Experiment gives HgCdC4N4S4 (I-4) a band gap of 3.27 eV.
Task: estimate the DFT-HSE06 result for HgCdC4N4S4 (I-4, tetragonal).
Answer: calculated bandgap 3.60 eV

Q: What does HISS+SOC give for BaIrRhO6 (P312) (+1% uniaxial strain along [0001]) (remark: doubtful)?
A: The calculated bandgap is 0.36 eV.

Q: What does DFT-HSE06 give for Pt2Te (P63/mmc, hexagonal) (+4.5% [1-100] uniaxial strain, lateral dimensions fixed)?
A: The calculated bandgap is 0.00 eV.

Experimentally, unstrained Ga2O3 (C2/m) has a band gap of 4.9 eV (bulk).
Q: What does DFT-r2SCAN give for gallia (Pbcn, orthorhombic) (+2% uniaxial deformation along [001])?
A: The calculated bandgap is 3.13 eV.

Task: estimate the DFT-HSE06 result for InGa4P4Sb (R3m, rhombohedral) (strained +6.75% in shear between [11-20] and [1-100]).
Answer: calculated bandgap 0.26 eV

Q: What does DFT (LDA) give for Zn2GaAl2 (I4/mmm, tetragonal)?
A: The calculated bandgap is 0.00 eV.

Q: What does evGW@r²SCAN give for Rb2SCl4IBr (I4mm, tetragonal)?
A: The calculated bandgap is 3.56 eV.

Measurements on unstrained SrHfO3 (cubic perovskite, Pm-3m) find a band gap of 6.1 eV.
Task: estimate the DFT-HSE06 result for SrHfO3 (Cmcm) (+1.5% biaxial strain in the (001) plane).
Answer: calculated bandgap 4.58 eV